[r²SCAN] Ag2HfO3 (#161): magnetic moment per atom = 0.00 μ_B/atom
[r²SCAN] Rb3K3BaHfNb6O21 (P1): dh = 25.1 pC/N, maximum shear piezoelectric coefficient = 394.3 pC/N, maximum thickness-shear mode (TSM) coupling k² = 83.2 %
[r²SCAN] MgZnB24C4 (#44), temperature: 300: maximum directional lattice thermal conductivity at 300 K from the Boltzmann transport equation with r2SCAN = 22.96 W/(m K), lattice contribution to the thermal conductivity at 300 K (directional average, single isotope per element, r2SCAN + BTE) = 20.14 W/(m K), four-phonon scattering fraction for heat-carrying modes at 300 K from the Boltzmann transport equation with r2SCAN = 6.0 %, phonon mean free path at 50% cumulative lattice thermal conductivity at 300 K (BTE, r2SCAN) = 22.3 nm, lattice thermal conductivity along the a axis at 300 K from the Boltzmann transport equation with r2SCAN = 18.26 W/(m K), κ_lat,b (300 K, BTE, r2SCAN) = 8.74 W/(m K)
[r²SCAN] Cr3SiB4 (#47): heat of formation = -0.32 eV atom⁻¹
[HSE06] Y2O2S (#71): V/N = 19.2 Å³/atom
[r²SCAN] Li2Al4Te7 (#5): theoretical energy band gap = 2.43 eV
[r²SCAN] CaLuHf2N4 (#10): lowest principal plasma energy = 4.84 eV, ωp,mid/ωp,max (principal values) = 1, total solar absorptance of a smooth, flat surface = 48 %, visible light transmittance of a film 10 nm thick = 94 %, LSPR quality factor −ε′/ε″ (λ = 633 nm) = 0.00, reflectance (633 nm) = 3 %
[a photodiode's simulation (drift-diffusion, with HSE06's gap and AMSET on r2SCAN's bands)] Sr2Ga2O5 (#46), wavelength: 248, thickness: 2000, diameter: 80, bias: 5, gap: HSE06, bands: semilocal: photodetector bandwidth = 4.86 GHz, quantum efficiency η at λ = 248 nm = 100 %, bandwidth-efficiency product = 4.86 GHz, J_sat = 595.0 A/cm²
[BSE on r2SCAN] Ga3N2O2F11 (P21/c), element: N: energy of the first N K-edge peak below the conduction band minimum (BSE) = 8.2 eV, N K-edge linear dichroism = 24.59 Mb
[HSE06] SnSb (#194): theoretical energy band gap = 0.00 eV [experimental value: SnSb (alloy, R-3m): band gap = 0 eV (metallic, no gap)]
[r2SCANh] MgZnIn4Ge2N8 (Pc): theoretical Eg (with SOC) = 1.77 eV, density = 6.28 g cm⁻³, decomposition energy (negative if stable) = 15 meV/atom
[r²SCAN] Na2In2Bi2Sb5As (#6): magnetic moment per atom = 0.00 μ_B/atom
[r²SCAN] Ta3VRe4 (#229): heat of formation = -0.45 eV atom⁻¹
[r2SCAN+rVV10] Rb2GeCl6 (#225): density = 3.20 g cm⁻³, decomposition energy (negative if stable) = -52 meV/atom, cohesive energy = 3.22 eV atom⁻¹
[HSE06] SiAs12O20 (#82): theoretical energy band gap = 4.89 eV
[a photodiode's simulation (drift-diffusion, with HSE06's gap and carriers and r2SCAN's spectrum)] zinc-blende YN, wavelength: 266, thickness: 1000, diameter: 30, bias: 2, gap: HSE06, bands: hse06: photodetector bandwidth = 30.27 GHz, quantum efficiency η at λ = 266 nm = 100 %, bandwidth-efficiency product = 30.27 GHz, J_sat = 3519.1 A/cm²